{"formula": "La3AlO6", "sg": "No. 36", "case": "(110)-oriented surface", "xc": "HSE06, as a correction to r²SCAN+rVV10", "ionization energy (HSE06) [eV]": 5.60, "E_vac − EC (HSE06) [eV]": -0.22}
{"formula": "Lu2ScAlO6", "sg": "No. 14", "case": "(11-2)-oriented surface, against: InP", "xc": "HSE06, as a correction to r²SCAN", "ionization energy (HSE06) [eV]": 7.78, "E_vac − EC (HSE06) [eV]": 1.25}
{"formula": "LiSbO3", "sg": "R-3", "case": "(0001) surface, against: InP", "xc": "HSE06, as a correction to r²SCAN+rVV10", "ionization energy (HSE06) [eV]": 8.10, "E_vac − EC (HSE06) [eV]": 3.21}
{"formula": "TlGaCl6", "sg": "No. 18", "case": "(001)-oriented surface", "xc": "HSE06, with the vacuum from r²SCAN+rVV10", "ionization energy (HSE06) [eV]": 9.15, "E_vac − E_CBM (HSE06, most stable face) [eV]": 7.05}
{"formula": "PtBr2F2", "sg": "No. 53", "case": "(010)-oriented surface", "xc": "HSE06, as a correction to r²SCAN+rVV10", "ionization energy (HSE06) [eV]": 8.24, "E_vac − EC (HSE06) [eV]": 6.59}
{"formula": "BSe", "sg": "No. 166", "case": "(0001)-oriented surface", "xc": "HSE06, as a correction to r²SCAN+rVV10", "ionization energy (HSE06) [eV]": 5.10, "E_vac − E_CBM (HSE06, most stable face) [eV]": 2.67}
{"formula": "PbZnF6", "sg": "No. 148", "case": "(01-12)-oriented surface", "xc": "HSE06, as a correction to r²SCAN+rVV10", "ionization energy (HSE06) [eV]": 11.54, "E_vac − EC (HSE06) [eV]": 7.41}
{"formula": "ZnInGa2As3Te", "sg": "No. 31", "case": "(010)-oriented surface", "xc": "HSE06, as a correction to r²SCAN+rVV10", "ionization energy (HSE06) [eV]": 5.09, "E_vac − EC (HSE06) [eV]": 4.03}
{"formula": "W5Mo3Se8S16", "sg": "C2", "case": "(001) surface, against: water", "xc": "HSE06, as a correction to r²SCAN+rVV10", "remark": "the crystal distorts in a learned potential", "ionization energy (HSE06) [eV]": 5.59, "E_vac − EC (HSE06) [eV]": 3.80}
{"formula": "ZnMo3F20", "sg": "No. 2", "case": "(021)-oriented surface", "xc": "HSE06, as a correction to r²SCAN+U+rVV10", "remark": "about 0.8 eV more on a face of like energy", "ionization energy (HSE06) [eV]": 10.64, "E_vac − E_CBM (HSE06, most stable face) [eV]": 6.81}
{"formula": "Y2Hf2O7", "sg": "No. 40", "case": "(110)-oriented surface, against: InP", "xc": "HSE06, as a correction to r²SCAN", "ionization energy (HSE06) [eV]": 7.39, "E_vac − EC (HSE06) [eV]": 1.85}
{"formula": "Mg4MnO5", "sg": "No. 87", "case": "(310)-oriented surface, against: CdTe", "xc": "HSE06, as a correction to r²SCAN+rVV10", "ionization energy (HSE06) [eV]": 4.07, "E_vac − EC (HSE06) [eV]": -0.03}
{"formula": "KNaBaBi3ReO13", "sg": "P-3", "case": "(0001) surface, atoms: as cut", "xc": "HSE06, as a correction to r²SCAN+rVV10", "ionization energy (HSE06) [eV]": 9.86, "E_vac − EC (HSE06) [eV]": 7.16}
{"formula": "RuVO2F6", "sg": "C2", "case": "(100) surface", "xc": "HSE06, as a correction to r²SCAN+rVV10", "ionization energy (HSE06) [eV]": 9.77, "E_vac − E_CBM (HSE06, most stable face) [eV]": 7.57}
{"formula": "Cs4Li3MgBiTe3", "sg": "No. 12", "case": "(001)-oriented surface", "xc": "HSE06, as a correction to r²SCAN+rVV10", "ionization energy (HSE06) [eV]": 2.05, "E_vac − E_CBM (HSE06, most stable face) [eV]": 0.04}
{"formula": "CaMg5Ni2O8", "sg": "No. 139", "case": "(001)-oriented surface, against: Si", "xc": "HSE06, as a correction to r²SCAN+U+rVV10", "remark": "from the mean of two faces 0.6 eV apart", "ionization energy (HSE06) [eV]": 5.45, "E_vac − EC (HSE06) [eV]": 0.68}
{"formula": "Li6ZnO4", "sg": "No. 63", "case": "(110)-oriented surface, against: InP", "xc": "HSE06, as a correction to r²SCAN", "remark": "from the mean of two faces 0.7 eV apart", "ionization energy (HSE06) [eV]": 5.13, "E_vac − EC (HSE06) [eV]": 0.09}
{"formula": "CuV2O6", "sg": "No. 64", "case": "(100)-oriented surface", "xc": "HSE06, as a correction to r²SCAN+rVV10", "ionization energy (HSE06) [eV]": 9.26, "E_vac − E_CBM (HSE06, most stable face) [eV]": 6.68}
{"formula": "Cs2AgYF6", "sg": "No. 225", "case": "(110)-oriented surface, against: InP", "xc": "HSE06, as a correction to r²SCAN+rVV10", "remark": "about 1.4 eV less on a face of like energy", "ionization energy (HSE06) [eV]": 6.97, "E_vac − EC (HSE06) [eV]": 1.67}
{"formula": "Li2Ni4O5", "sg": "No. 164", "case": "(0001)-oriented surface, against: water", "xc": "HSE06, as a correction to r²SCAN+U+rVV10", "ionization energy (HSE06) [eV]": 3.43, "E_vac − EC (HSE06) [eV]": -1.38}
{"formula": "Cs2MgGeTe2S2", "sg": "P-421m", "case": "(110) surface", "xc": "HSE06, as a correction to r²SCAN", "ionization energy (HSE06) [eV]": 3.59, "E_vac − EC (HSE06) [eV]": 1.11}
{"formula": "GaTi2VO8", "sg": "Pmma", "case": "(100) surface", "xc": "HSE06, as a correction to r²SCAN+rVV10", "ionization energy (HSE06) [eV]": 8.40, "E_vac − EC (HSE06) [eV]": 5.54}
{"formula": "NdTbGaAlO6", "sg": "No. 4", "case": "(100)-oriented surface, against: GaN", "xc": "HSE06, as a correction to r²SCAN", "remark": "a learned potential puts a cut that couldn't be used 0.15 J/m² lower; 4f levels left out", "ionization energy (HSE06) [eV]": 7.26, "E_vac − EC (HSE06) [eV]": 0.43}
{"formula": "YAlO3", "sg": "No. 57", "case": "(010)-oriented surface, against: GaAs", "xc": "HSE06, as a correction to r²SCAN", "remark": "about 0.7 eV less on a face of like energy", "ionization energy (HSE06) [eV]": 7.87, "E_vac − EC (HSE06) [eV]": 0.85}
{"formula": "ordered Cd0.25Zn0.75O", "sg": "No. 4", "case": "(100)-oriented surface", "xc": "HSE06, as a correction to r²SCAN+rVV10", "ionization energy (HSE06) [eV]": 6.71, "E_vac − EC (HSE06) [eV]": 4.70}
{"formula": "CsSi", "sg": "No. 15", "case": "(100)-oriented surface", "xc": "HSE06, as a correction to r²SCAN+rVV10", "ionization energy (HSE06) [eV]": 2.36, "E_vac − EC (HSE06) [eV]": 0.24}
{"formula": "ordered Cs2LiGa0.75Al0.25As2", "sg": "No. 5", "case": "(100)-oriented surface", "xc": "HSE06, as a correction to r²SCAN+rVV10", "ionization energy (HSE06) [eV]": 1.42, "E_vac − E_CBM (HSE06, most stable face) [eV]": -0.09}
{"formula": "Li3As4O12", "sg": "C2/m", "case": "(001) surface", "xc": "HSE06, as a correction to r²SCAN+rVV10", "ionization energy (HSE06) [eV]": 10.45, "E_vac − E_CBM (HSE06, most stable face) [eV]": 8.80}
{"formula": "SnI2", "sg": "No. 164", "case": "(0001)-oriented surface", "expt.": "SnI2 (C2/m): ionisation energy = 5.64 eV (film, UPS)", "xc": "HSE06, with the vacuum from r²SCAN+rVV10", "ionization energy (HSE06) [eV]": 5.78, "E_vac − E_CBM (HSE06, most stable face) [eV]": 3.60}
{"formula": "BaSrZnTeO6", "sg": "P4/nmm", "case": "(101) surface", "xc": "HSE06, as a correction to r²SCAN+rVV10", "remark": "about 1.6 eV more on a face of like energy", "ionization energy (HSE06) [eV]": 5.92, "E_vac − EC (HSE06) [eV]": 2.93}
{"formula": "Sn2GeS3", "sg": "No. 62", "case": "(100)-oriented surface, against: TiO2", "xc": "HSE06, as a correction to r²SCAN+rVV10", "ionization energy (HSE06) [eV]": 4.42, "E_vac − EC (HSE06) [eV]": 3.28}
{"formula": "Cu4In3AlSe8", "sg": "P1", "case": "(001) surface", "xc": "HSE06, as a correction to r²SCAN+rVV10", "ionization energy (HSE06) [eV]": 5.71, "E_vac − E_CBM (HSE06, most stable face) [eV]": 4.60}